PBEsol+DMFT run on La2Fe2O3S2 in I4/mmm, #139, ε_[110] = +2.4%, uniaxial finished: calculated electronic band gap = 2.28 eV
LAK run on PtPd3Ge2 in P-6m2, #187, in the unit cell of PtNi3Ge2 finished: density of states within about 0.2 eV of the Fermi energy = 0.339 states/eV per atom
BEEF-vdW run on Sr3LaTa2Fe2O12 in P1, spins ferromagnetic finished: magnetic moment per atom = 0.45 μB per atom
HSE06 run on WC-type tantalum mononitride, strained +2.25% in shear between [1-100] and [11-20] finished: density of states within about 0.2 eV of the Fermi energy = 0.018 states/eV per atom, strain energy = 4.091 meV atom⁻¹, shear component of the stress tensor = 5.562 GPa
r2SCAN run on CaAuAs in I4_1md, #109 finished: density = 7.495 g cm⁻³, mean distance to the closest neighbouring atom = 2.752 Å, cell parameter a = 4.241 Å, length of lattice vector c = 15.37 Å, minimum nearest-neighbour distance for Au = 2.503 Å
rev-vdW-DF2 run on Ni4Cu2InGa in I4/mmm finished: average volume per atom = 12.4 Å³ per atom
PET-OMat-S (machine-learned potential) run on TiFeCo4 in F-43m (remark: without LO-TO splitting) finished: top zone-centre optical mode = 385 cm-1
r2SCAN-L run on palladium monotelluride (PdTe) in P6_3mc, #186 finished: formation energy from the elements = -0.12 eV per atom [observed: PdTe (P63/mmc): formation enthalpy = -39 kJ/mol (298 K)]
PBEsol run on zircon-type gadolinium vanadate, under biaxial strain of +1.5% in the (100) plane finished: largest atomic spin magnetic moment = 6.786 μ_B, strain energy = 5.322 meV atom⁻¹, average in-plane stress (tensile positive) = 4.383 GPa
r2SCAN run on Sr3NiN2O in P4/mmm finished: magnetic moment per atom = 0.00 μB per atom
r2SCAN run on Ti5Ir7 in P-3m1, on the lattice of Ti5Co7 finished: density of states within about 0.4 eV of the Fermi energy = 0.816 states/eV per atom
PBEsol run on Ru3Ge4 in C2/m, #12 finished: average volume per atom = 16.1 Å³ per atom
SCAN run on BaIn2O4 in I4/mmm, #139, in the unit cell of SrIn2O4 finished: CBM effective mass = 0.31 m0
r2SCAN run on Nb2Co3Zn2 in R-3m, #166, ferromagnetic finished: density of states within about 0.4 eV of the Fermi energy = 0.491 states/eV per atom, DOS spin polarization near E_F = 4.02 %, largest atomic spin magnetic moment = 1.477 μ_B
evGW0@r2SCAN run on LiNCO in Pm finished: calculated electronic band gap = 7.54 eV
DD-r2SCANH run on C18H22Al2O4Se2 in P-1, #2, at 2 GPa finished: calculated direct band gap = 6.205 eV
PBEsol run on W3Se4 in P6_3/m, #176 (remark: without LO-TO splitting) finished: top zone-centre optical mode = 252 cm-1
r2SCAN run on Nb6MnMg in Pm-3, #200 (remark: doubtful) finished: density of states within about 0.2 eV of the Fermi energy = 0.602 states/eV per atom
MACE-MPA-0 (machine-learned potential) run on Ba2CdSeO6 in Fm-3m, #225 finished: bulk modulus K = 93 GPa
WC run on NiCo3 in P4/nmm, #129 finished: magnetic moment per atom = 1.36 μB per atom
r2SCAN run on Al3MoRu2 in P4/mmm, #123 finished: formation energy from the elements = -0.53 eV per atom
GFN1-xTB (tight binding) run on NiTi2S4 in C2/m, at 2 GPa (remark: doubtful: it relaxed to a cell whose proportions differ from the given one's by over 8%) finished: average volume per atom = 16.1 Å³ per atom
r2SCAN run on YIG garnet finished: calculated electronic band gap = 0.89 eV [observed: band gap = 3.0 eV]
SevenNet-0+D3(BJ) (machine-learned potential) run on LiScHf2O6 in R3, #146 finished: G_H = 73.10 GPa, modulus of elasticity (Hill average) = 186.1 GPa, elastic stiffness coefficient c11 = 236.2 GPa, elastic stiffness coefficient c12 = 96.27 GPa, elastic stiffness coefficient c13 = 88.34 GPa, elastic stiffness coefficient c33 = 211.2 GPa
LDA (VWN) run on Ni4RhAl5 in P4/mmm, #123 finished: density of states within about 0.2 eV of the Fermi energy = 0.380 states/eV per atom
r2SCAN run on Co2AlSi2 in P-3m1, #164 finished: density of states within about 0.2 eV of the Fermi energy = 0.284 states/eV per atom, G_H = 113.2 GPa, modulus of elasticity (Hill average) = 284.8 GPa, elastic stiffness coefficient c11 = 345.7 GPa, elastic stiffness coefficient c12 = 98.10 GPa, elastic stiffness coefficient c13 = 113.1 GPa
LAK run on lacunar spinel V4GaS8 in F-43m, #216, under biaxial strain of -1.5% in the (001) plane finished: calculated electronic band gap = 0.00 eV [observed: unstrained V4GaS8 (cubic lacunar spinel, F-43m): band gap = 0.26 eV (single crystal, 300 K, infrared reflectivity)]
PBEsol run on Si2CN4 in Aea2, #41, ε_[010] = +1%, uniaxial finished: average volume per atom = 13.4 Å³ per atom
PBEsol run on rhombohedral potassium niobium oxide, under biaxial strain of -3% in the (11-20) plane finished: average volume per atom = 12.4 Å³ per atom [observed: unstrained KNbO3 (P4mm): volume = 12.98 Å³/atom (diffraction)]
AM05 run on CoPt3 in Pm-3m, +1% biaxial strain in the (110) plane finished: magnetic moment per atom = 0.72 μB per atom [observed: unstrained Co0.25Pt0.75 (Pm-3m): saturation moment per atom = 0.61 μB]
BEEF-vdW run on La4Ag2MgGa in R-3m, #166 finished: average volume per atom = 29.2 Å³ per atom
r2SCAN+D3(BJ) run on AlSF in P-1, #2 finished: bulk modulus K = 32 GPa